DFT results

LaVO3 (Imma) by TM -> N(E) within ~0.2 eV of E<sub>F</sub> 0.443 states/eV per atom, highest spin moment of any atom 1.465 Bohr magnetons; vs measured: LaVO3 (phase not stated): ordered moment = 1.3 μB (for V, C-type antiferromagnetic phase, approximate)
CuInCl<sub>4</sub> (C2/m) by r2SCAN+D3(BJ) -> formation energy per atom -1.09 eV/atom
NaIn<sub>3</sub>As<sub>2</sub>Se<sub>2</sub> (P-4m2), lattice fixed to that of CuIn<sub>3</sub>As<sub>2</sub>Se<sub>2</sub> by DFT-r2SCAN -> electron band mass 0.10 m₀
C<sub>20</sub>H<sub>24</sub>N<sub>4</sub>O<sub>10</sub> (P-1), at 1.5 GPa by PBEsol+D3(BJ) -> electron band mass 4.40 m₀
ScIrCoGe (F-43m) by DFT-PBEsol -> N(E) within ~0.2 eV of E<sub>F</sub> 0.329 states/eV per atom, average v<sub>F</sub> 4.370 10⁵ m/s, spin polarization around the Fermi energy 85.72 %, Hill-averaged shear modulus G<sub>H</sub> 61.61 GPa, Young's modulus (Voigt–Reuss–Hill average) 166.8 GPa, elastic stiffness coefficient c<sub>11</sub> 247.8 GPa
NiGe<sub>2</sub>P<sub>3</sub> (Cm) by DFT-PBEsol -> reflectance at 589 nm 41.72 %, index of refraction n for 589 nm light 3.714, optical constant k at λ = 589 nm 1.808, index of refraction n for 193 nm light 1.283, optical constant k at λ = 193 nm 2.480
C<sub>8</sub>H<sub>7</sub>ClO<sub>2</sub>Ru (P-1), at 4 GPa by r2SCAN+rVV10 (remark: doubtful) -> electron band mass 2.95 m₀
Lu<sub>5</sub>BiTe<sub>4</sub> (Immm) by HLE17 -> N(E) within ~0.2 eV of E<sub>F</sub> 0.472 states/eV per atom
Pb2Zn2S3Te (R3m) by DFT-r2SCAN -> atomic volume 27.9 Å3/atom
M'-YTaO4 (P2/c), +1.2% shear strain between [010] and [001] by DD-r2SCANH -> computed direct gap E<sub>g</sub>,dir 7.049 eV; vs measured: unstrained YTaO4 (C2/c): optical gap = 5.0 eV (single crystal, absorption edge from Tauc plots of polarized transmittance)
FrRb<sub>2</sub>VTe<sub>4</sub> (I-42m), lattice fixed to that of FrRb<sub>2</sub>TaTe<sub>4</sub> by DFT-PBEsol -> direction-averaged hole mass m<sub>h</sub> (harmonic mean) 0.751 m₀
Cs2PbF2I4 (I4/mmm) by DFT-HSE06 -> electron band mass 0.49 m₀
Mn3In2Si (Cmmm) by DFT-r2SCAN (remark: doubtful: the cells may differ in a second way, such as a distortion that only some of them made, so their differences needn't come from the stated change) -> Hill-averaged shear modulus G<sub>H</sub> 39.29 GPa, Young's modulus (Voigt–Reuss–Hill average) 101.5 GPa, highest spin moment of any atom 3.269 Bohr magnetons
YScTe<sub>4</sub> (C2/c) by DFT-r2SCAN -> atomic volume 29.7 Å3/atom
In3Ga5Se5S3 (P3m1) by HSE06+D3(BJ) -> computed electronic band gap 1.67 eV
CoAuCu<sub>4</sub>Sn<sub>6</sub> (P-3m1), at 5 GPa by DFT-r2SCAN -> unit-cell edge length a 4.052 Å, cell length c 15.23 Å, mass density 9.377 g/cm^3, mean NN distance 2.559 Å, d<sub>min</sub>(Cu–first shell) 2.448 Å, d<sub>max</sub> from Cu to its first coordination shell 2.693 Å